Simulation summary

compound; symmetry; case; functional; remark; result; observed
Ba2CaRuS6; I4/m; -; r²SCAN; -; formation energy -1.40 eV per atom; -
Ru2CuAl; P2/m; -; r²SCAN; -; mean distance from the Ru site to its 12 nearest neighbours 2.660 Å; -
In2PbZrO6; R3; -; mTASK; -; median energy of the optical transitions 8.658 eV; -
Bi1 Cs1 Sr1; P4/nmm; external pressure of 3 GPa; LDA; -; "hole mass (harmonic mean over directions) 0.684 m_e; shear modulus (Hill average) 4.14 GPa; Young's modulus (Hill average) 11.87 GPa; elastic constant C11 39.96 GPa; elastic constant C12 22.03 GPa"; -
Hg2 Pb3 S4 Te1; Imm2; -; PET-OMat-S (machine-learned potential); -; lowest optical phonon at the zone centre (negative if imaginary) -26.42 cm⁻¹; -
PbAs; C2/m; -1.5% uniaxial strain along [001]; r²SCAN+rVV10; -; "lattice constant a 16.60 Å; lattice constant b 4.318 Å; lattice constant c 10.07 Å; density 7.869 g/cm³; mean distance to the nearest neighbour 2.617 Å; shortest distance from As to its first shell of neighbours 2.427 Å"; -
orthorhombic Cu2ZnGeS4; -; uniaxially strained by -0.8% along [010]; MACE-MPA-0+D3(BJ) (machine-learned potential); -; volume 18.3 Å³ per atom; -
Nb8 Pt1; Fmmm; -; MACE-MPA-0 (machine-learned potential); -; lowest optical phonon at the zone centre (negative if imaginary) 89.97 cm⁻¹; -
Br2 Cs1 Cu1 I1; I4/mmm; -; B1WC; doubtful; calculated smallest direct gap 0.826 eV; -
Co2 Ru3; I4/mmm; uniaxially strained by -1.2% along [001]; PBEsol+DMFT; -; "largest lasting moment of a d shell in the paramagnet 0.598 μB; largest instantaneous moment of a d shell 1.586 μB; mass enhancement of the quasiparticles 1.724"; -
Au6 Bi1 Sc1; P4/mmm; in the ScPd6Bi lattice; HSE06; -; density of states within about 0.2 eV of the Fermi level 0.339 states/eV per atom; -
C2H6N10O2; P-1; -1% isotropic strain within the (001) plane; rVV10; doubtful; hole mass (harmonic mean over directions) 3.558 m_e; -
Gd1 Mg2 Pd1; I4/mmm; -; HSE06; -; "longitudinal speed of sound in a polycrystal 3.353 km/s; transverse speed of sound in a polycrystal 1.112 km/s; elastic Debye temperature 136.8 K"; -
Br2 Cl4 Hf3; P3m1; -; rev-vdW-DF2; -; calculated smallest direct gap 1.429 eV; -
Al5 Ge1 Ir4; Cmmm; -; rMS-RPBEl; -; formation energy -0.60 eV per atom; -
Ag3 Co5; Pmm2; -; PBEsol; -; calculated band gap 0.00 eV; -
Cr1 I6 Li1 Rb2; P-3m1; -2.25% isotropic strain within the (0001) plane; PBEsol; -; magnetic moment 0.30 μB per atom; -
Cr3 Ir13; Amm2; -; TM; -; "density of states within about 0.4 eV of the Fermi level 0.913 states/eV per atom; spin polarisation near the Fermi level 10.07 %; largest spin moment on one atom 1.860 μB"; -
Fe3Sn; P63/mmc; +1% biaxial strain in the (10-10) plane; TM; -; "density of states within about 0.2 eV of the Fermi level 0.594 states/eV per atom; spin polarisation near the Fermi level -2.80 %; largest spin moment on one atom 2.325 μB"; unstrained Fe3Sn (P63/mmc): ordered moment 2.27 μB (single crystal, for Fe, 2 K, SQUID saturation magnetisation per Fe)
Ag2ZnBr2I2; P1; -; r²SCAN; -; bulk modulus 16 GPa; -
Mo2As2P; Cm; -; PET-OMat-S (machine-learned potential); -; formation energy -0.30 eV per atom; -
C2H5O3Re; P21/c; -; SG4; -; calculated smallest direct gap 3.838 eV; -
Cl6 Co1 Cr1; R-3; -; r²SCAN; -; magnetic moment 0.12 μB per atom; -
W2VSnS8; Imm2; -0.75% biaxial strain in the (010) plane; r²SCAN+D3(BJ); -; volume 18.8 Å³ per atom; -